DFT results

PBE gives the (11-20) surface of ZnSiSb2 [P3m1] (4.3 Å film) an electron affinity χ of 4.29 eV. MACE-MPA-0 (machine-learned potential) gives rhombohedral Ta₂LiNaO₆ [R3, #146] a cell volume per atom of 12.5 Å^3/atom. In experiments on bulk Pb4Pt (P4/nbm), the band gap is 0 eV (a metal, no gap). PBE gives the (001) face of orthorhombic Pb₄Pt [Ccce, #68] (13.3 Å thin film) a calculated bandgap of 0.00 eV. PET-OMat-S (machine-learned potential) gives rhombohedral Ga₃InO₆ [R3, #146] a cell volume per atom of 10.8 Å^3/atom.